1. Ti4C3S (P3m1), no spin: DFT-r2SCAN volume 11.3 Å³/atom
2. Rb2Fe5O9 (P-3m1): DFT-r2SCAN volume 13.4 Å³/atom
3. InAu4Y (F-43m): DFT-PBE volume 20.7 Å³/atom
4. Li7YbBi3 (I4mm): r2SCAN+rVV10 volume 21.3 Å³/atom
5. Ba3P14 (C2): r2SCAN+rVV10 volume 25.9 Å³/atom; vs measured: Ba3P14 (P21/c): volume 24.94 Å³/atom (diffraction)
6. IrRhFe (Amm2): DFT-r2SCAN volume 13.5 Å³/atom
7. ScLa2Cl9 (P63): DFT-HSE06 volume 33.4 Å³/atom
8. PaCrF7 (Imma): r2SCAN+U volume 18.3 Å³/atom
9. RhSiAs (Pmn21): r2SCAN+rVV10 volume 16.0 Å³/atom
10. Si2O3I2 (P321): DFT-PBE volume 30.6 Å³/atom
11. Cu3LaBa2O7 (Pmmm): DFT-r2SCAN volume 13.8 Å³/atom
12. Fe3MnPr4Si4 (P-4m2): DFT-r2SCAN volume 20.3 Å³/atom
13. TlICl4 (Imma): DFT-r2SCAN volume 37.8 Å³/atom
14. Ca2Sr8O9 (R-3m): DFT-r2SCAN volume 17.9 Å³/atom
15. Zn2GaHf2N5 (R3m): r2SCAN+rVV10 volume 11.8 Å³/atom
16. NiVF4 (Cmmm): DFT-r2SCAN volume 11.7 Å³/atom
17. HgTl2I4 (Fd-3m): r2SCAN+rVV10 volume 44.3 Å³/atom
18. TiSi2S4Br3 (Imma): DFT-r2SCAN volume 29.3 Å³/atom
19. Cs2GaF5 (P4/mmm): DFT-HSE06 volume 22.1 Å³/atom
20. Mn2Sr3O8 (R-3m): r2SCAN+U volume 13.7 Å³/atom
21. Re4P (P63/mmc): DFT-PBE volume 14.4 Å³/atom
22. GaZnON (P3m1): DFT-r2SCAN volume 11.6 Å³/atom
23. Cu2SiTe3 (Cc): DFT-r2SCAN volume 26.0 Å³/atom
24. NbO2 (P21/c): DFT-PBE volume 10.9 Å³/atom; vs measured: NbO2 (I41/a): volume 11.72 Å³/atom (diffraction)
25. TlZnCl4 (P-3): rev-vdW-DF2 volume 26.1 Å³/atom
26. orthorhombic NaOH: DFT-PBE volume 11.4 Å³/atom; vs measured: NaOH (P21/m): volume 10.98 Å³/atom (diffraction)
27. GaCo2Nb2Sb (R3m): DFT-r2SCAN volume 16.3 Å³/atom
28. Sn4CaCs2 (C2/c): DFT-r2SCAN volume 44.0 Å³/atom
29. VFeO3 (R-3): DFT-r2SCAN volume 10.0 Å³/atom
30. GaNi2Y2 (Immm): DFT-r2SCAN volume 18.4 Å³/atom
31. Pd3AsSe5 (P31m): DFT-r2SCAN volume 20.0 Å³/atom
32. FeMnF6 (P21/c): DFT-PBE volume 13.5 Å³/atom